Calculations on triclinic C26H26F2N2S3 (space group No. 2) with HSE06+D3(BJ) yield a calculated band-gap energy of 1.61 eV.

Calculations on tetragonal Ta8Ru3Cd (space group No. 123) with r2SCAN+SOC yield a cell volume per atom of 17.1 A^3/atom.

Calculations on monoclinic SrMg3SnN4 (space group No. 8) with MS-PBEl yield a cell volume per atom of 14.4 A^3/atom.

With BEEF-vdW, we obtain for Mg5Cu3 (space group Cmmm) a density of states N(E) averaged over approximately EF ± 0.2 eV of 0.307 states/eV per atom.

With r2SCAN, we obtain for orthorhombic Sr3CoN3 (space group No. 63) (remark: doubtful) a direction-averaged hole mass mh (harmonic mean) of 1.227 m_0.

With HSE06, we obtain for KBiSe2 (space group P4/mbm) a calculated band-gap energy of 0.00 eV. In experiments on KBiSe2 (R-3m), the band gap is 1.09 eV (powder, diffuse reflectance).

With MACE-MPA-0 (machine-learned potential), we obtain for monoclinic Pb2P3O10 (space group No. 8) a cell volume per atom of 14.6 A^3/atom.

With OFR2, we obtain for rutile WO2 (space group P42/mnm) (-1% biaxial strain in the (100) plane) a cell volume per atom of 10.9 A^3/atom. When unstrained WO2 (P21/c) is measured, the volume is 11.09 Å³/atom (diffraction).

Calculations on half-Heusler TiPtGe (space group No. 216) ([001]–[110] shear strain: +1.2%) with r2SCAN (remark: doubtful) yield an effective mass of electrons of 0.57 m_0.

With HSE06+D3, we obtain for C10H4N4S4 (space group P21/c) (at 4 GPa) a calculated direct gap Eg,dir of 2.177 eV and a direction-averaged hole mass mh (harmonic mean) of 0.863 m_0. In the lab, C10H4N4S4 (P21/c) at ambient pressure shows an optical gap of 2.61 eV (powder, diffuse reflectance).

With r2SCAN, we obtain for hexagonal Mg2Al2O5 (space group No. 194) a direction-averaged hole mass mh (harmonic mean) of 2.401 m_0 and a median energy of optical transitions of 12.31 eV.

Calculations on hexagonal Ba2NiSi3 (space group No. 189) with r2SCAN yield a density of states N(E) averaged over approximately EF ± 0.4 eV of 0.343 states/eV per atom.

With PBEsol, we obtain for monoclinic Y4In2O (space group No. 11) (biaxial ε∥ = -2%, (001) plane) a cell volume per atom of 24.8 A^3/atom.

With LDA, we obtain for tetragonal vanadium disulfide (space group No. 136) ([001]–[110] shear strain: +3.38%) a density of states N(E) averaged over approximately EF ± 0.2 eV of 0.869 states/eV per atom.

Calculations on rhombohedral Sc2SiSe (space group No. 166) with SCAN yield a density of states N(E) averaged over approximately EF ± 0.2 eV of 0.182 states/eV per atom and an avg. Fermi velocity vF of 5.553 10⁵ m/s.

With PBEsol, we obtain for rhombohedral ordered In0.75Al0.25P (space group No. 166) a cell volume per atom of 19.2 A^3/atom.

With HSE06, we obtain for monoclinic La3Cu2Cd4 (space group No. 12) (at the lattice parameters of La3Cu2Zn4) a calculated band-gap energy of 0.00 eV.

Calculations on orthorhombic YNiAg (space group No. 51) with MACE-MPA-0 (machine-learned potential) yield a cell volume per atom of 20.7 A^3/atom.

Calculations on monoclinic CrCo2Te4 (space group No. 12) with PBEsol yield a density of states N(E) averaged over approximately EF ± 0.2 eV of 0.752 states/eV per atom, a spin polarisation of the electronic states near the Fermi level of -2.95 % and a maximum local spin moment of 2.658 μB.

Calculations on tetragonal Re3Ge (space group No. 139) with PBEsol yield a ρ_calc of 18.15 g/cm3, an average distance from each atom to its closest neighbor of 2.654 Å, a cell parameter a of 3.753 Å, a c-axis length of 8.199 Å and a mean distance between the rhenium site and the 12 closest atoms of 2.738 Å.

With HSE06@PBE, we obtain for rhombohedral double perovskite Ba2BiTaO6 (ε = -2.4% along [11-20], all other strain components zero) (remark: doubtful: the cells may differ in a second way, such as a distortion that only some of them made, so their differences needn't come from the stated change) a calculated direct gap Eg,dir of 3.544 eV. Experiment gives Ba2BiTaO6 (R-3) a band gap of 3.2 eV (film, 40 nm, optical absorption).

With rev-vdW-DF2, we obtain for CdI2-type silicon disulfide ([0001]–[1-100] shear strain: +4.5%) a calculated direct gap Eg,dir of 1.869 eV.

Calculations on triclinic Pt2NiPdSe8 (space group No. 2) (at the lattice parameters of Pt2NiPdS8) with HSE12 yield a calculated band-gap energy of 0.00 eV.

With HSE06+D3(BJ), we obtain for C22H24Te4 (space group P-1) (remark: doubtful: the cell isn't fully relaxed) a calculated band-gap energy of 1.64 eV.

With B3LYP, we obtain for orthorhombic GaIn2N3 (space group No. 44) a calculated band-gap energy of 1.40 eV.

With optB88-vdW, we obtain for triclinic C22H24S2 (space group No. 2) a calculated direct gap Eg,dir of 2.745 eV.

Calculations on tetragonal TaMoN (space group No. 129) (+2% uniaxial strain parallel to [001]) with PBEsol yield a real part of the complex refractive index at 589 nm of 3.392 and a real part of the complex refractive index at 193 nm of 1.410.

Calculations on tetragonal Ta3Pb (space group No. 121) (biaxial ε∥ = -3%, (110) plane) with PBEsol yield a density of states N(E) averaged over approximately EF ± 0.4 eV of 0.706 states/eV per atom, a strain energy Es of 27.78 meV per atom and an average in-plane stress (tensile positive) of -4.245 GPa.

With MACE-MPA-0 (machine-learned potential), we obtain for tetragonal Ti5WNi4 (space group No. 123) a polycrystalline shear modulus in the Voigt-Reuss-Hill approximation of 36.88 GPa, a modulus of elasticity (Hill average) of 102.0 GPa, a second-order elastic constant C11 of 191.1 GPa, a second-order elastic constant C12 of 146.7 GPa, a second-order elastic constant C13 of 120.4 GPa and a second-order elastic constant C33 of 160.2 GPa.

Calculations on tetragonal carbon tetraiodide (space group No. 121) with LDA yield a cell volume per atom of 32.7 A^3/atom.

With LDA, we obtain for cubic CrMn2Co (space group No. 225) (biaxial ε∥ = +2.4%, (110) plane) (remark: doubtful) an orbital part of the moment on the most strongly magnetic element of 0.019 μB, a strain energy Es of 15.35 meV per atom and an average in-plane stress (tensile positive) of 9.197 GPa.

Calculations on hexagonal ordered Hf2CTe0.5Se0.5 (space group No. 187) with PBEsol yield a cell volume per atom of 16.2 A^3/atom.